Calculated properties

rutile GeO2 (P42/mnm), +3.38% shear strain between [110] and [001]; r2SCAN; calculated smallest direct gap 2.291 eV [observed: unstrained GeO2 (rutile, P42/mnm): band gap 4.6 eV (single crystal, spectroscopic ellipsometry)]